MACE-MPA-0 (machine-learned potential) gives Cu2MnTiS4 [I-42m] (remark: not the ground state) a G_VRH of 17.70 GPa, an isotropic Young's modulus in the Voigt–Reuss–Hill (VRH) scheme of 48.91 GPa, a C11 of 82.63 GPa, a C12 of 63.28 GPa, a C13 of 60.87 GPa and a C33 of 83.31 GPa. GLLB-SC predicts that CdZnSi2S6 [R3] has a hole eff. mass (directional harmonic avg.) of 0.653 m0. DFT (PBE) gives molybdenum chromium cobalt boride (MoCr2CoB3) [No. 63] an a-axis length of 3.056 Å, a unit-cell parameter b of 8.149 Å and a unit cell dimension c of 10.40 Å. PBE+D3(BJ) predicts that MgCdSTe [No. 156] (+1% equibiaxial strain in (0001)) (remark: without LO-TO splitting) has a highest phonon wavenumber at q = 0 (without LO–TO splitting) of 354 cm-1. SCAN gives Fe3CoAu2 intermetallic [No. 156] a total magnetic moment per atom of 1.78 μB per atom. PBEsol+D3 predicts that Mg2Ge2N3Cl3 [No. 146] has an electron effective mass m* of 0.37 m0. MACE-MPA-0 (machine-learned potential) predicts that Ti3N2O3 [No. 36] has a mean atomic volume of 11.9 Å3/atom. DFT (PBE) gives ruthenium cobalt nickel silicide (RuCoNiSi6) [No. 156] (uniaxial [1-100] strain of +1%) a mean density of states in a window of roughly ±0.2 eV centred on EF of 0.346 states/eV per atom. DFT (PBE) gives lead silicide (PbSi3) [No. 12] (remark: doubtful) a mean density of states in a window of roughly ±0.2 eV centred on EF of 0.049 states/eV per atom. PET-MAD-S 1.6 (machine-learned potential) predicts that rock-salt CaS [Fm-3m] (+0.75% biaxial strain in the (001) plane) has a strain energy of 1.162 meV per atom and an average in-plane stress (σxx + σyy)/2 (tensile > 0) of 1.049 GPa. DFT (PBEsol) predicts that CoNiGeSi [No. 6] (uniaxial [001] strain of +1%) has a mean atomic volume of 12.3 Å3/atom. DFT-LDA predicts that a sheet of Mg2H2O3 (remark: doubtful; without LO-TO splitting) has a highest phonon wavenumber at q = 0 (without LO–TO splitting) of 3852 cm-1. SevenNet-0+D3(BJ) (machine-learned potential) gives MoCrS4 [P-6m2] (+2.4% biaxial strain in the (0001) plane) (remark: without LO-TO splitting) a highest phonon wavenumber at q = 0 (without LO–TO splitting) of 419 cm-1. DFT (PBE) gives cobalt nickel silicide (Co2NiSi6) [No. 139] (uniaxial [100] strain of -2%) a lowest zone-center optical phonon frequency (negative if imaginary) of 146.1 cm-1. DFT (PBE) gives Sc2InN3 [Immm] an electron effective mass m* of 0.42 m0. MACE-MPA-0 (machine-learned potential) predicts that Ag3Cu3Sn2 intermetallic [No. 6] (+1% equibiaxial strain in (100)) has a strain energy of 0.918 meV per atom and an average in-plane stress (σxx + σyy)/2 (tensile > 0) of 0.862 GPa. PBE+D3(BJ) predicts that indium scandium oxide (InScO3) [No. 156] (remark: doubtful) has a hole eff. mass (directional harmonic avg.) of 1.847 m0. WC predicts that cubic perovskite lead titanium oxide has a computed band gap of 1.57 eV. r2SCAN meta-GGA gives aluminum tantalum carbide (Al2Ta3C5) [No. 12] a mean density of states in a window of roughly ±0.2 eV centred on EF of 0.164 states/eV per atom. HSE06+D3(BJ) predicts that Cd4Te3Se [P-43m] has a computed minimum vertical band gap of 1.550 eV. PET-OMat-S (machine-learned potential) gives cubic perovskite SrNbO3 [Pm-3m] (+1.2% biaxial strain in the (001) plane) a strain energy of 4.083 meV per atom and an average in-plane stress (σxx + σyy)/2 (tensile > 0) of 3.966 GPa. PBE+D3(BJ) predicts that indium gallium aluminum selenide (InGa5Al2Se8) [No. 156] has an a-axis length of 3.790 Å, a unit cell dimension c of 32.21 Å, a calculated density of 4.761 g/cm3 and a nearest-neighbor distance averaged over all atoms of 2.490 Å. PET-OMAD-S (machine-learned potential) predicts that P2Se [I41/amd] has an E_form of 0.14 eV per atom. DFT (PBE) predicts that scandium yttrium gallium nitride (Sc2Y3GaN6) [No. 99] (in the unit cell of Sc2In3GaN6) has a nearest-neighbor distance averaged over all atoms of 2.191 Å and an avg. NN distance at the Y site (6 neighbors) of 2.323 Å. SevenNet-0 (machine-learned potential) gives cubic perovskite potassium cadmium trifluoride (under an applied pressure of 1.5 GPa) a mean atomic volume of 17.4 Å3/atom. In the lab, KCdF3 (Pnma) at ambient pressure shows a volume of 16.13 Å³/atom (diffraction). DFT (PBEsol) gives WSiC2 [No. 160] a mean density of states in a window of roughly ±0.2 eV centred on EF of 0.403 states/eV per atom and a mean magnitude of the group velocity on the Fermi surface of 3.383 10⁵ m/s. GW (G0W0 from PBE) gives ordered Ga0.5In0.5N [No. 115] a computed minimum vertical band gap of 0.928 eV. Measurements on Ga0.5In0.5N (alloy, wurtzite, P63mc) find a band gap of 1.75 eV (film, 295 K, optical absorption). PET-OMat-S (machine-learned potential) gives cubic perovskite BaNbO3 (under an applied pressure of 6 GPa) a mean atomic volume of 13.8 Å3/atom. As measured, BaNbO3 (Pm-3m) at ambient pressure has a volume of 13.18 Å³/atom (diffraction). PBE+D3(BJ) gives TaWSSe3 [No. 156] (+1.5% equibiaxial strain in (0001)) a mean density of states in a window of roughly ±0.2 eV centred on EF of 0.446 states/eV per atom, a strain energy of 6.414 meV per atom and an average in-plane stress (σxx + σyy)/2 (tensile > 0) of 3.387 GPa. MACE-MPA-0 (machine-learned potential) gives CoPt intermetallic [No. 221] (remark: without LO-TO splitting) a highest phonon wavenumber at q = 0 (without LO–TO splitting) of 173 cm-1. PET-OMat-S (machine-learned potential) gives CoPt2Cu [R3m] a mean atomic volume of 13.8 Å3/atom. DFT (PBEsol) gives ordered Ga1.5Al0.5O3 [No. 8] (-1.5% equibiaxial strain in (010)) a strain energy of 5.882 meV per atom and an average in-plane stress (σxx + σyy)/2 (tensile > 0) of -5.891 GPa.